wurtzite zinc telluride in P63mc
functional: HSE06
theoretical widest gap near the Fermi level: 2.264 eV
theoretical gap between filled and empty levels: 2.264 eV
observed: ZnTe (P63mc): band gap 2.3 eV (nanostructure, micro-photoluminescence of single nanowires at room temperature)

Mg2Ge3O8 in P63mc
functional: B1WC
theoretical widest gap near the Fermi level: 4.497 eV
theoretical gap between filled and empty levels: 4.497 eV

InGa6P3As4 in R3m
functional: HSE06
theoretical widest gap near the Fermi level: 1.502 eV
theoretical gap between filled and empty levels: 1.502 eV

Rb2NaInF6 in Fm-3m, neutral F interstitial, 30-atom cell
functional: RS-DDH
remark: doubtful
theoretical widest gap near the Fermi level: 6.710 eV

sodium nickel vanadium fluoride (Na2NiVF7) in Imma
functional: HSE06
remark: not the ground state
theoretical widest gap near the Fermi level: 3.480 eV
theoretical gap between filled and empty levels: 3.480 eV
largest spin moment on one atom: 1.799 μB

NaCaYF6 in P3, neutral F vacancy (next to 2 Ca, 8 F, 1 Na and 1 Y), 27-atom cell
functional: HSE06
theoretical widest gap near the Fermi level: 6.666 eV
theoretical gap between filled and empty levels: 1.618 eV
net spin moment of the cell: 1 μB
largest spin moment on one atom: 0.203 μB

beta-V2O5 in P21/m, Ge substituting for O (site 5 of 5), 1 in 20
functional: rVV10
remark: doubtful: the moment doesn't fit the electron count, so bands are partly filled on this k-mesh
theoretical widest gap near the Fermi level: 0.581 eV
theoretical gap between filled and empty levels: 0.000 eV
observed: undoped V2O5 (Pmmn): band gap 2.2 eV (indirect)

francium potassium chromium oxide (FrK2CrO4) in I-42m
functional: r²SCAN-L
theoretical widest gap near the Fermi level: 2.284 eV
theoretical gap between filled and empty levels: 0.000 eV

potassium sodium titanium fluoride (KNaTiF6) in P312, neutral F vacancy, 27 atoms per supercell
functional: r²SCAN+D3(BJ)-ATM
theoretical widest gap near the Fermi level: 5.339 eV
theoretical gap between filled and empty levels: 0.000 eV

Cd7Se6Te in R3m, neutral Cd vacancy (site 7 of 7), 42 atoms per supercell
functional: HSE06
remark: doubtful
theoretical widest gap near the Fermi level: 1.048 eV

tungsten vanadium rhenium sulfide (W2VReS8) in Pmm2, P replacing S (site 4 of 4), 1-in-16 replacement
functional: HSE06+D3(BJ)
theoretical widest gap near the Fermi level: 0.527 eV
theoretical gap between filled and empty levels: 0.000 eV

RbNaIrF6 in P312, neutral Li interstitial, 27-atom cell
functional: PBEsol
theoretical widest gap near the Fermi level: 2.543 eV
theoretical gap between filled and empty levels: 0.000 eV